At the DFT-PBE level, PtPdGeSi in Pm, monoclinic (-3% strain applied along the [100] axis) shows a density of states within about 0.2 eV of the Fermi level of 0.251 states/eV per atom.
At the DFT-PBEsol level, Fe3CoMnNi in P4mm (on the lattice of Fe3CoPdNi) shows a mean distance to the nearest neighbour of 2.480 Å and a mean distance from the Mn site to its 12 nearest neighbours of 2.574 Å.
According to rev-vdW-DF2, Pb₂ZrTiO₆ in P4mm, tetragonal has a volume of 13.9 Å³ per atom.
At the PET-OMat-S (machine-learned potential) level, In₄Al₂N₃P₃ in Cm, monoclinic shows a shear modulus (Hill average) of 42.06 GPa and a Young's modulus (Hill average) of 108.2 GPa.
According to DFT-PBE, MnP-type PdSi ((001) biaxial strain, ε = -0.75%) has a density of states within about 0.2 eV of the Fermi level of 0.288 states/eV per atom, an energy relative to the unstrained cell of 1.076 meV/atom and a mean in-plane stress, positive in tension of -1.525 GPa.
According to DFT (LDA), In3Sn in Cmmm (+1.5% biaxial strain in the (010) plane) (remark: without LO-TO splitting) has a top optical phonon of 115 cm⁻¹.
At the DFT-PBE level, an isolated sheet of Ga₂TeSe (uniaxially strained by +4.5% along a shortest lattice vector) shows a calculated smallest direct gap of 1.061 eV.
According to AM05, calcite-type InBO₃ has a calculated smallest direct gap of 3.047 eV.
At the rigid-ion Morse (force field) level, Zr3SiO8 in P-43m shows a volume of 10.8 Å³ per atom.
According to DFT-PBE, Li6ZnO4 in P42/nmc has a calculated smallest direct gap of 3.604 eV.
At the DFT (LDA) level, B₂NP in P6̄m2, hexagonal shows a hole mass (harmonic mean over directions) of 0.081 m_e.
According to DFT (LDA), CoNiSi₄ in I4₁/amd, tetragonal has a density of states within about 0.4 eV of the Fermi level of 0.191 states/eV per atom.
At the PBE+D3 level, nevskite (BiSe) in P3̄m1, trigonal ((0001) biaxial strain, ε = +1%) shows a calculated band gap of 0.00 eV.
According to DFT (LDA), Ga₅Al₃As₄Sb₄ in Cm, monoclinic has a volume of 25.0 Å³ per atom.
At the HSE06@PBE level, K₂Zn₆O₇ in P4₂/mnm, tetragonal shows a calculated band gap of 2.57 eV.
In the lab, unstrained H2O (ice, P63/mmc) shows an optical gap of 7.4 eV (ultraviolet absorption edge). At the GW (G0W0 from PBE) level, ice VIII (H₂O) ((001) biaxial strain, ε = +1%) shows a calculated smallest direct gap of 8.844 eV.
At the PBE+U level, FeNi₃Si₂O₈ in Pmc2₁, orthorhombic shows a net moment of 0.00 μB per atom.
Measurements on SbSI (Pnma) find a volume of 29.49 Å³/atom (diffraction). According to PBE+D3(BJ), SbSI in P21/m has a volume of 31.7 Å³ per atom.
According to DFT-PBEsol, WMo in Cmme, orthorhombic (+3% biaxial strain in (100), no Poisson relaxation) has a calculated band gap of 0.00 eV.
At the DFT-PBEsol level, Fe₄PtNi₃ in C2/m, monoclinic ((001) biaxial strain, ε = +2%) shows a calculated band gap of 0.00 eV.
According to DFT-r2SCAN, Ba₂AlTaO₆ in Fm3̄m, cubic has a mean electron mass of 0.93 electron masses.
At the SCAN level, Ge2C in P3m1 (at 2 GPa) shows a calculated band gap of 0.00 eV.
In the lab, unstrained InSb (F-43m) shows a volume of 34.12 Å³/atom (diffraction). According to PBE+D3, wurtzite InSb in P63mc (+1.6% uniaxial strain along [1-100]) has a volume of 36.2 Å³ per atom.
At the DFT-PBEsol level, Te₄Se₅ in P1, triclinic ((100) biaxial strain, ε = -1.5%) shows a longest distance from Te to its first shell of neighbours of 3.263 Å and a strain normal to the (100) plane of 1.684 %.